In experiments on Ba2YNbO6 (Fm-3m), the density is 6.11 g/cm³ and a = 8.432 Å (diffraction). With PBE, we obtain for cubic double perovskite BYNO a crystal density of 5.933 g/cm3, a nearest-neighbor distance averaged over all atoms of 2.235 Å, a lattice parameter along the a axis of 8.520 Å and a ⟨dNN⟩ (Y site, 6-fold coordination) of 2.250 Å.
Calculations on BeCd2S2Se in P3m1 with PBE yield a crystal density of 4.532 g/cm3, a nearest-neighbor distance averaged over all atoms of 2.358 Å, a lattice parameter along the a axis of 3.984 Å, a lattice parameter c of 10.05 Å and a ⟨dNN⟩ (Be site, 4-fold coordination) of 2.296 Å.
Calculations on NiGaZn2 in P4/mmm with PBE yield a crystal density of 7.447 g/cm3, a nearest-neighbor distance averaged over all atoms of 2.585 Å, a lattice parameter along the a axis of 2.741 Å, a lattice parameter c of 7.692 Å and a ⟨dNN⟩ (Ga site, 12-fold coordination) of 2.875 Å.
Calculations on Lu2AlGaO6 in Cm with PBEsol yield a crystal density of 7.485 g/cm3, a nearest-neighbor distance averaged over all atoms of 1.957 Å, a lattice parameter along the a axis of 12.32 Å, a lattice constant b of 3.124 Å, a lattice parameter c of 6.556 Å and a lattice angle β of the conventional cell of 107.4 deg.
When Sn (phase not stated) is measured, the density is 7.3 g/cm³ (293 K, higher of two allotrope values). Calculations on bcc tin in Im-3m with PBE yield a crystal density of 7.142 g/cm3, a nearest-neighbor distance averaged over all atoms of 3.298 Å, a lattice parameter along the a axis of 3.808 Å and a shortest interatomic distance involving Sn of 3.298 Å.
With PBEsol, we obtain for Mg2Au3 in P-3m1 a crystal density of 10.84 g/cm3, a nearest-neighbor distance averaged over all atoms of 2.727 Å, a lattice parameter along the a axis of 4.492 Å, a lattice parameter c of 5.605 Å and a ⟨dNN⟩ (Mg site, 11-fold coordination) of 2.997 Å.
Calculations on Ga2AlPAs2 in Imm2 with r²SCAN yield a crystal density of 4.382 g/cm3, a nearest-neighbor distance averaged over all atoms of 2.397 Å, a lattice parameter along the a axis of 3.962 Å, a lattice constant b of 11.88 Å, a lattice parameter c of 5.593 Å and a ⟨dNN⟩ (Al site, 4-fold coordination) of 2.418 Å.
In the lab, SiC (α (6H), P63mc) shows a density of 3.2 g/cm³. Calculations on B1 silicon carbide with PBE yield a crystal density of 3.996 g/cm3, a nearest-neighbor distance averaged over all atoms of 2.027 Å, a lattice parameter along the a axis of 4.054 Å and a shortest interatomic distance involving Si of 2.027 Å.
Calculations on VHfS4 in C2/m with rVV10 yield a crystal density of 4.863 g/cm3, a nearest-neighbor distance averaged over all atoms of 2.449 Å, a lattice parameter along the a axis of 13.00 Å, a lattice constant b of 3.491 Å, a lattice parameter c of 6.063 Å and a lattice angle β of the conventional cell of 117.4 deg.
Calculations on SnGeSiSe6 in P2 with PBEsol yield a crystal density of 3.622 g/cm3, a nearest-neighbor distance averaged over all atoms of 2.352 Å, a lattice parameter along the a axis of 6.833 Å, a lattice constant b of 7.592 Å, a lattice parameter c of 6.961 Å and a lattice angle β of the conventional cell of 118.3 deg.
With PBE, we obtain for ZnPt3O4 in Pm-3n a crystal density of 12.20 g/cm3, a nearest-neighbor distance averaged over all atoms of 2.106 Å, a lattice parameter along the a axis of 5.794 Å and a ⟨dNN⟩ (Pt site, 4-fold coordination) of 2.049 Å.
Calculations on NiHfGe in P4/nmm with PBE yield a crystal density of 10.93 g/cm3, a nearest-neighbor distance averaged over all atoms of 2.565 Å, a lattice parameter along the a axis of 3.835 Å, a lattice parameter c of 6.401 Å and a ⟨dNN⟩ (Hf site, 13-fold coordination) of 3.018 Å.
In the lab, TlCuSe2 (I-42d) shows a density of 7.11 g/cm³ (chalcopyrite, L.T.) and a = 5.844, c = 11.65 Å (chalcopyrite, 298 K, low-temperature form). Calculations on chalcopyrite TlCuSe2 with r²SCAN yield a crystal density of 6.875 g/cm3, a nearest-neighbor distance averaged over all atoms of 2.488 Å, a lattice parameter along the a axis of 5.892 Å, a lattice parameter c of 11.85 Å and a ⟨dNN⟩ (Tl site, 4-fold coordination) of 2.721 Å.
With PBEsol, we obtain for zinc germanium nitride in R3m a crystal density of 5.980 g/cm3, a nearest-neighbor distance averaged over all atoms of 1.873 Å, a lattice parameter along the a axis of 3.183 Å, a lattice parameter c of 15.76 Å and an average Ge-site bond length (first coordination sphere) of 1.780 Å.
Calculations on PtNiGe3 in P3m1 with PBEsol yield a crystal density of 9.741 g/cm3, a nearest-neighbor distance averaged over all atoms of 2.472 Å, a lattice parameter along the a axis of 3.989 Å, a lattice parameter c of 5.834 Å and an average Ge-site bond length (first coordination sphere) of 2.779 Å.
With PBEsol, we obtain for LuCoMnSi2 in I-4m2 a crystal density of 8.054 g/cm3, a nearest-neighbor distance averaged over all atoms of 2.404 Å, a lattice parameter along the a axis of 3.869 Å, a lattice parameter c of 9.505 Å and a ⟨dNN⟩ (Lu site, 18-fold coordination) of 3.085 Å.
With PBEsol, we obtain for ordered In0.5Al0.5N in Cm (ordered, space group Cm, 58% unlike pairs) a crystal density of 5.507 g/cm3 and a nearest-neighbor distance averaged over all atoms of 1.959 Å.
With PBE, we obtain for NbHfSi4 in F222 a crystal density of 6.894 g/cm3, a nearest-neighbor distance averaged over all atoms of 2.598 Å, a lattice parameter along the a axis of 4.944 Å, a lattice constant b of 8.499 Å, a lattice parameter c of 8.797 Å and a ⟨dNN⟩ (Nb site, 10-fold coordination) of 2.768 Å.
With PBEsol, we obtain for Hg3NF3 in Pm-3m a crystal density of 10.17 g/cm3, a nearest-neighbor distance averaged over all atoms of 2.395 Å, a lattice parameter along the a axis of 4.789 Å and a ⟨dNN⟩ (Hg site, 6-fold coordination) of 2.395 Å.
Calculations on Fe2NF in R3m with PBEsol yield a crystal density of 5.587 g/cm3, a nearest-neighbor distance averaged over all atoms of 1.851 Å, a lattice parameter along the a axis of 2.964 Å, a lattice parameter c of 16.95 Å and an average Fe-site bond length (first coordination sphere) of 1.772 Å.
Calculations on AlInNBr in R3m with rev-vdW-DF2 yield a crystal density of 4.608 g/cm3, a nearest-neighbor distance averaged over all atoms of 2.129 Å, a lattice parameter along the a axis of 3.561 Å, a lattice parameter c of 23.20 Å and a ⟨dNN⟩ (In site, 3-fold coordination) of 2.180 Å.
With LDA, we obtain for VTaSe5 in Pm a crystal density of 6.074 g/cm3, a nearest-neighbor distance averaged over all atoms of 2.383 Å, a lattice parameter along the a axis of 6.259 Å, a lattice constant b of 3.701 Å, a lattice parameter c of 7.494 Å and a lattice angle β of the conventional cell of 99.22 deg.
Calculations on IrCo3Si8 in Cmmm with PBEsol yield a crystal density of 6.246 g/cm3, a nearest-neighbor distance averaged over all atoms of 2.306 Å, a lattice parameter along the a axis of 7.606 Å, a lattice constant b of 10.91 Å, a lattice parameter c of 3.803 Å and a ⟨dNN⟩ (Ir site, 8-fold coordination) of 2.434 Å.
With PBE, we obtain for PbZnPSb in Pmm2 a crystal density of 6.074 g/cm3, a nearest-neighbor distance averaged over all atoms of 2.560 Å, a lattice parameter along the a axis of 4.331 Å, a lattice constant b of 4.372 Å, a lattice parameter c of 6.141 Å and a ⟨dNN⟩ (Pb site, 4-fold coordination) of 2.800 Å.